DFT results

delafossite AgCoO2 (R-3m) by PBE → cell volume per atom 11.0 Å3/atom
boron arsenide (P6₃/mmc, #194) by GFN1-xTB (tight binding) → cell volume per atom 17.1 Å3/atom [experiment: BAs (F-43m): volume = 13.63 Å³/atom (diffraction)]
PdNi₃Si₂ (P-3m1, #164), external pressure of 3 GPa by MACE-MPA-0 (machine-learned potential) → cell volume per atom 11.6 Å3/atom
rutile MoO2 (P42/mnm), started as rutile by PET-OMat-S (machine-learned potential) → cell volume per atom 12.0 Å3/atom [experiment: volume = 11.02 Å³/atom (diffraction)]
ordered In₀.₃₇₅Ga₀.₆₂₅Sb (Pm, #6), uniaxial strain ∥ [001]: -0.5% by PET-OMAD-S (machine-learned potential) → cell volume per atom 30.7 Å3/atom
TaCo (Pm-3m, #221) by PBE (remark: not the ground state) → cell volume per atom 14.6 Å3/atom
TiMoRu₃Ni₃ (P4mm, #99) by MACE-MPA-0 (machine-learned potential) → cell volume per atom 13.2 Å3/atom
AuAl (R-3m) by PBEsol → cell volume per atom 16.5 Å3/atom
pyrite-type zinc diselenide by PET-OMat-S (machine-learned potential) → cell volume per atom 21.6 Å3/atom
InGa2AlSb4 (Cm), at 3 GPa by PET-OMat-S (machine-learned potential) → cell volume per atom 29.8 Å3/atom
CaCdPF (P4/nmm, #129) by rVV10 → cell volume per atom 18.8 Å3/atom
TaPtNi₂Si₄ (Pm, #6) by PBEsol → cell volume per atom 13.9 Å3/atom
ZrMoN₂ (P-3m1, #164), uniaxial strain ∥ [1-100]: +1% by PBE → cell volume per atom 11.2 Å3/atom
Cd₆SeSTe₄ (P3, #143), uniaxial strain ∥ [1-100]: -1.2% by Stillinger-Weber (force field) → cell volume per atom 31.0 Å3/atom
GeHf₃O₈ (C2, #5) by PBE → cell volume per atom 27.9 Å3/atom
Si₂GeO₆ (C222, #21), uniaxial strain ∥ [100]: +2% by PBEsol → cell volume per atom 14.7 Å3/atom